DFT results

* Cu7V6O19 in P-1: r2SCAN+U elastic shear modulus 34 GPa, elastic modulus 95 GPa
* CH4O2N2 in P2_12_12_1: r2SCAN+D4 volume 8 Å3/atom; vs measured: volume = 8.18 Å³/atom (100 K, diffraction)
* Sr3ZnTa2O9 in P-3m1: r2SCAN meta-GGA crystal density 7.13 g/cc, formation energy ΔEcp relative to the most competing phases -11 meV per atom, E_coh per atom 6.32 eV atom⁻¹
* AlCrCl6 in C2: spin-polarised G₀W₀@HSE06 (with r2SCAN+U's spin-orbit coupling added) conduction-band-edge exchange splitting ΔEex (G₀W₀/HSE06 + SOC) 1.04 eV, Eg (HSE06+G0W0+SOC) 5.47 eV, E(lowest empty d) − E_CBM (G₀W₀/HSE06 + SOC) 0.00 eV